Calculated properties

DFT (r2SCAN) predicts that ordered Ga1.5Al0.5O3 in Cm (uniaxial strain ε = +3% along [001]) has a computed min. direct gap of 3.567 eV. As measured, Ga1.5Al0.5O3 (alloy, monoclinic beta, C2/m) has a band gap of 5.15 eV (film, XPS energy loss onset). HSE06@PBE predicts that Hf3Si3N8 in Imm2 (pressure: 4 GPa) has a computed min. direct gap of 3.410 eV. r2SCANh predicts that Zn2PI in P3m1 has a computed min. direct gap of 1.792 eV. GW (G0W0@PBE) predicts that 2H-SiC in P63mc (-1.5% uniaxial strain along [11-20], other dimensions held) has a computed min. direct gap of 5.054 eV. When unstrained SiC (3C, F-43m) is measured, the smallest direct gap is 6.0 eV (298 K). HSE06@PBE gives GeSi2N4 in Pm (-1.6% uniaxial strain along [001]) a computed min. direct gap of 5.433 eV. mBJ predicts that ZnCdSn2O6 in R3 has a computed min. direct gap of 3.082 eV. PBE+D3 predicts that Cs2CuInBr6 in I4/mmm ((110) biaxial strain, ε_∥ = +1.5%, ε_⊥ = 0) has a computed min. direct gap of 1.125 eV. DFT (LDA) gives AlBN2 in Cm (biaxially strained by -0.8% in the (100) plane) a computed min. direct gap of 3.516 eV. DFT (PBE) predicts that thortveitite-type cadmium pyrovanadate has a computed min. direct gap of 2.665 eV. DFT (PBEsol) predicts that K2PdC2 in P-3m1 has a computed min. direct gap of 1.383 eV. In experiments on K2PdC2 (P-3m1), the smallest direct gap is 2.55 eV (powder, diffuse reflectance). HSE06@PBE gives ordered W0.75Mo0.25S2 in P-6m2 ((0001) biaxial strain, ε_∥ = -2.25%, ε_⊥ = 0) a computed min. direct gap of 2.397 eV. Experiment gives W0.75Mo0.25S2 (alloy, P63/mmc) an optical gap of 1.9 eV (1 layer, reflectance contrast at room temperature). hybrid DFT (HSE06) gives a sheet of ZnGa2Se4 (on the lattice of ZnGa2S4) a computed min. direct gap of 1.887 eV. HSE06@PBE gives Cs5AgSe3 in P-62m a computed min. direct gap of 1.921 eV. hybrid DFT (HSE06) gives Cu2S (copper(I) sulfide) in R-3m a computed min. direct gap of 1.957 eV. Experiment gives Cu2S (γ (chalcocite), P21/c) a smallest direct gap of 1.83 eV (film, 300 K, transmission and reflection). DFT (PBE) predicts that Hf2Si2SO7 in Cm (under +3.6% shear between [100] and [010]) has a computed min. direct gap of 3.678 eV. hybrid DFT (HSE06) predicts that Sc2TaNbO8 in P2 has a computed min. direct gap of 5.265 eV.